According to DFT-PBE, AlGaN2 (R-3m) has a cell volume per atom of 9.1 Å³/atom.
At the PET-OMat-S (machine-learned potential) level, CrS4Sn (Cmmm) shows a cell volume per atom of 20.8 Å³/atom.
According to DFT-PBE, FeSiV (Pnma) has a cell volume per atom of 12.2 Å³/atom.
According to PET-MAD-S 1.6 (machine-learned potential), LaLiP2Pb (Pmmm) (+0.75% axial strain in the [100] direction) has a cell volume per atom of 22.3 Å³/atom.
At the PET-OMat-S (machine-learned potential) level, NbO8V2W (P2/m) (+1% axial strain in the [100] direction) (remark: doubtful: it relaxed to a cell whose proportions differ from the given one's by over 8%) shows a cell volume per atom of 11.6 Å³/atom.
According to r2SCAN+D3(BJ), Mo4S3Se5 (Cm) (+0.5% axial strain in the [010] direction) has a cell volume per atom of 19.6 Å³/atom.
At the CHGNet 0.3.0 (machine-learned potential) level, HfO2 (Pca2_1) ((001) plane strained biaxially by -1.5%) shows a cell volume per atom of 11.1 Å³/atom. In the lab, unstrained HfO2 (P21/c) shows a volume of 11.53 Å³/atom (diffraction).
According to DFT (LDA), Co (Fm-3m) has a cell volume per atom of 10.0 Å³/atom. When Co (Fm-3m) is measured, the volume is 11.13 Å³/atom (diffraction).
At the r2SCAN+SOC level, NaTl (Fd-3m) shows a cell volume per atom of 25.9 Å³/atom. Experiment gives NaTl (Fd-3m) a volume of 26.19 Å³/atom (diffraction).
According to DFT-PBE, cubic SbTi3 has a cell volume per atom of 17.8 Å³/atom. As measured, it has a volume of 17.76 Å³/atom (diffraction).
According to DFT-PBE, AlC2Ta3 MAX phase has a cell volume per atom of 13.4 Å³/atom. Measurements on it find a volume of 13.18 Å³/atom (293 K, diffraction).
According to PET-OMAD-S (machine-learned potential), In4BP5 (Cm) (+2% biaxial strain in the (001) plane) has a cell volume per atom of 22.5 Å³/atom.
At the DFT (LDA) level, Al3As2Sb (I-4m2) ((001) plane strained biaxially by -2%) shows a cell volume per atom of 23.7 Å³/atom.
At the PET-MAD-S 1.6 (machine-learned potential) level, cubic MoO6Sr2Zn (at p = 2.5 GPa) shows a cell volume per atom of 12.2 Å³/atom. Measurements on MoO6Sr2Zn (I4/m) at ambient pressure find a volume of 12.46 Å³/atom (diffraction).
At the rigid-ion Morse (force field) level, BaO6SrTi2 (P4/mmm) ((100) plane strained biaxially by +2.4%) shows a cell volume per atom of 12.7 Å³/atom.
At the DFT-PBE level, Al2O4Zn spinel (-0.8% axial strain in the [001] direction) shows a cell volume per atom of 9.7 Å³/atom. In experiments on unstrained Al2O4Zn (Fd-3m), the volume is 9.44 Å³/atom (diffraction).